Computed values

| Compound | Symmetry | Case | Method | Remark | Result | observed |
|---|---|---|---|---|---|---|
| BaMgC2O6 | #148 | - | HSEsol | - | theoretical minimum direct band gap 6.273 eV | - |
| Si2Ge3C | Cm | - | PBEsol | - | S-wave velocity of the polycrystalline material 3.824 km s⁻¹; Debye temperature (elastic) 487.4 K | - |
| CaSn2S3 | #139 | - | PBEsol | doubtful: the k-mesh, or the interpolation on it, may be too coarse | absorption edge at α = 10 μm⁻¹ 0.589 eV | - |
| gamma''-NbNi3 | - | - | PBEsol | - | atomic volume 11.9 Å³/atom | volume 12.14 Å³/atom (diffraction) |
| CaAl2B2O7 | #155 | pressure: 2 GPa | MACE-MPA-0 (machine-learned potential) | - | atomic volume 13.2 Å³/atom | - |
| TaPtCu4 | #216 | - | PET-OMat-S (machine-learned potential) | - | modulus of rigidity (Hill average) 79.93 GPa; Young's modulus E in the Hill approximation 209.2 GPa; elastic tensor component C11 285.7 GPa; elastic tensor component C12 130.2 GPa; elastic tensor component C44 81.38 GPa; Poisson's ratio (Voigt–Reuss–Hill average) 0.308 | - |
| CuSiSO2 | #26 | - | r2SCAN+rVV10 | doubtful: the k-mesh, or the interpolation on it, may be too coarse | highest spin moment of any atom 0.259 μB | - |
| AuSn | #11 | - | AM05 | - | density of states within about 0.2 eV of the Fermi energy 0.431 states/eV per atom; average vF 9.959 10⁵ m/s | - |
| GaAl5As6 | #25 | - | PBEsol+D3(BJ) | - | theoretical bandgap 1.40 eV | - |
| chalcopyrite ZnGeP2 | - | +1% equibiaxial strain in (110), other strain components zero | HSEsol+SOC | without LO-TO splitting | top zone-centre optical mode 400 1/cm | unstrained ZnGeP2 (I-42d): highest zone-centre phonon 399 cm⁻¹ (optical phonon spectroscopy) |
| MnHfO3 | R-3 | on the lattice of MnPtO3 | vdW-DF-cx | - | highest spin moment of any atom 4.370 μB | - |
| Cs5AuI4 | #139 | - | PET-MAD-S 1.6+D3(BJ) (machine-learned potential) | - | E_form -1.62 eV atom⁻¹ | - |